Calculated properties

L12 YbIn3 by r2SCANh => volume 24.6 Å³ per atom; vs measured: volume = 24.51 Å³/atom (diffraction)